Computed values

- sodium gallium fluoride (Na2GaF5) in P4/mmm: HSE06 hybrid DFT lowest optical phonon at the zone centre (negative if imaginary) -118.4 cm⁻¹
- tin hafnium oxide (SnHf4O9) in C2: DD-RSH-CAM calculated smallest direct gap 5.747 eV
- NaLi2Zr3Rh3Sn3 in Imm2: HSE06 hybrid DFT lowest optical phonon at the zone centre (negative if imaginary) 102.4 cm⁻¹
- K2CdSiSe4 in I-42m, lattice fixed to that of K2CdSiTe4: HSE06 hybrid DFT calculated band gap 2.7 eV
- lithium thallium aluminum selenide (Li2TlAlSe4) in I-4, -1% biaxial strain parallel to (001): r2SCAN meta-GGA lattice constant a 5.888 Å, lattice constant c 11.55 Å, density 4.656 g/cm³, mean distance to the nearest neighbour 2.465 Å, shortest distance from Li to its first shell of neighbours 2.527 Å, longest distance from Li to its first shell of neighbours 2.556 Å
- thallium fluoride in P4/nmm: r²SCAN+rVV10+SOC volume 20 Å³/atom; vs experimental value: volume = 21.91 Å³/atom (diffraction)
- sodium thallium indium fluoride (Na2TlInF6) in R3, applied [0001]–[11-20] shear of +3%: r2SCAN meta-GGA energy relative to the unstrained cell 0.585 meV/atom, shear stress 0.390 GPa
- SbInS3 in R3c: DFT (PBEsol) hole mass (harmonic mean over directions) 0.823 m_e, elastic constant C11 65.35 GPa, elastic constant C12 49.90 GPa, elastic constant C13 27.43 GPa, elastic constant C33 56.97 GPa
- calcium aluminum niobium oxide (Ca2AlNbO6) in I4/m: optPBE-vdW volume 11 Å³/atom
- Sn2Hg4Se5Te in P3m1: DFT (PBEsol) volume 30 Å³/atom
- BeZnHg4TeSe5 in Cm: SevenNet-0 (machine-learned potential) energy of formation -0.3 eV/atom
- KInF2Cl2 in P4/mmm: DFT (PBEsol) volume 24 Å³/atom
- Ti6Ga2C in P4/mmm: r²SCAN-L density of states within about 0.2 eV of the Fermi level 1.018 states/eV per atom
- In2Sb2Te3SSe2 in Pm: r²SCAN+D3(BJ) mean distance from S to its 4 nearest neighbours 2.810 Å, mean distance from Te to its 4 nearest neighbours 3.058 Å
- NaTlSe2S in Cm: rSCAN volume 28 Å³/atom
- MnFeIrSn intermetallic in Pmmm: MS-B86bl volume 15 Å³/atom